Calculated properties

We ran rSCAN on MgCdZn3S5 [R3m] and found that its calculated lowest direct bandgap is 2.345 eV.
We ran PBEsol on an isolated sheet of ZnSnBr6 (+4% in-plane biaxial strain) and found that its E_vac − E_VBM is 7.2 eV.
We ran PBE+D3(BJ) on Sn3C2Ge [I-4m2] ([110] axis strained uniaxially by -1%) and found that its volume is 20 Å³ per atom.
When TaZr2N3 [I4/mmm] ([100] axis strained uniaxially by +4.5%) is calculated with PBEsol, the D(E) averaged from about 0.2 eV below to about 0.2 eV above E_F is 0.379 states/eV per atom and the uniaxial tensile stress (negative in compression) is 13.67 GPa.
When NbSi3C2Ge2 [Cm] is calculated with PET-OMAD-S (machine-learned potential) (remark: without LO-TO splitting), the highest Γ-point phonon frequency is 937 cm-1.
We ran r2SCAN+rVV10 on W3MoSe8 [Imm2] (-0.5% biaxial strain in the (001) plane) and found that its calculated lowest direct bandgap is 1.303 eV.
Experiment gives unstrained Cu2ZnSnSe4 (I-42m) a volume of 22.93 Å³/atom (diffraction). When kesterite-type CZTSe ((001) biaxial strain, ε = -1.5%) is calculated with r2SCAN, the volume is 23 Å³ per atom.
We ran HSEsol on Nb4VS8 [P6_3/mmc] and found that its magnetic moment is 0.2 μB/atom.
We ran PBE on Ga2Al2GeO8 [C2/m] ([001] axis strained uniaxially by +2.4%) (remark: doubtful) and found that its harmonic mean of the directional hole effective masses is 3.572 m0.
When LiOsCa2O6 [Fm-3m] is calculated with MACE-MPA-0 (machine-learned potential) (remark: without LO-TO splitting), the highest Γ-point phonon frequency is 807 cm-1.
We ran PBEsol on an isolated sheet of yttrium oxychloride and found that its E_vac − E_VBM is 7.3 eV.
We ran EAM (force field) on W3Ta5 [P2/m] and found that its modulus of rigidity (Hill average) is 94.91 GPa, its Young's modulus E in the Hill approximation is 250.1 GPa, its Voigt-Reuss-Hill Poisson ratio ν_VRH is 0.318, its longitudinal wave speed c_L in a polycrystal is 4.484 km s⁻¹, its polycrystalline transverse sound velocity is 2.318 km s⁻¹ and its Θ_D (elastic) is 299.8 K.